Q: What does HSE06 give for URhGa₅ intermetallic (space group P4/mmm, no. 123)?
A: The V/N is 18 Å^3/atom.

Task: estimate the rev-vdW-DF2 result for ScSb₃S₃Te₃ (space group Pm, no. 6).
Answer: V/N 29 Å^3/atom

Q: What does PET-MAD-S 1.6 (machine-learned potential) give for AgIn₃Sb₃ (silver indium antimonide) (space group I4mm, no. 107) (at 6 GPa) (remark: doubtful: it relaxed to a cell whose proportions differ from the given one's by over 8%)?
A: The V/N is 23 Å^3/atom.

Q: What does PBEsol give for Ta3N5 (space group Cmcm)?
A: The V/N is 13 Å^3/atom.
In the lab, Ta3N5 (Cmcm) shows a volume of 12.82 Å³/atom (diffraction).

Q: What does HSE06 give for V₅Al₂C₃ (vanadium aluminum carbide) (space group R-3m, no. 166)?
A: The V/N is 11 Å^3/atom.

Task: estimate the PBEsol result for UCoGa₅ intermetallic (space group P4/mmm, no. 123) (+2% uniaxial strain along [001]).
Answer: V/N 17 Å^3/atom
Experimentally, unstrained UCoGa5 (P4/mmm) has a volume of 17.24 Å³/atom (diffraction).

Q: What does r2SCAN+D3(BJ) give for CBr₄ (space group Cmc2₁, no. 36)?
A: The V/N is 31 Å^3/atom.
Experimentally, CBr4 (C2/c) has a volume of 31.88 Å³/atom (diffraction).

Q: What does r2SCAN give for CsICl₆ (space group R-3, no. 148) (-4.5% biaxial strain in the (0001) plane)?
A: The V/N is 29 Å^3/atom.

Task: estimate the r2SCAN result for Ba2Zn2PBiO (space group Cm).
Answer: V/N 24 Å^3/atom

Task: estimate the PBEsol result for Li₂BaSiSe₄ (space group I-42m, no. 121).
Answer: V/N 25 Å^3/atom

Q: What does LDA give for Mg₄Cd₂STe₅ (space group P3m1, no. 156)?
A: The V/N is 25 Å^3/atom.

Task: estimate the r2SCAN+rVV10 result for Li₂BaSiO₄ (space group I-42m, no. 121).
Answer: V/N 12 Å^3/atom
Experiment gives Li2BaSiO4 (P63cm) a volume of 12.55 Å³/atom (298 K, diffraction).

Q: What does HSE06 give for V₆SnPb intermetallic (space group Pm-3, no. 200)?
A: The V/N is 15 Å^3/atom.

Q: What does rev-vdW-DF2 give for Sb₃Ga₃N₅As (space group P3m1, no. 156) (-0.5% biaxial strain in the (0001) plane)?
A: The V/N is 17 Å^3/atom.

Task: estimate the PET-OMat-S (machine-learned potential) result for NiFe3O6 (space group Cmmm).
Answer: V/N 11 Å^3/atom

Task: estimate the HSE06 result for FeRh₂In₃ intermetallic (space group P4/mmm, no. 123) (remark: not the ground state).
Answer: V/N 17 Å^3/atom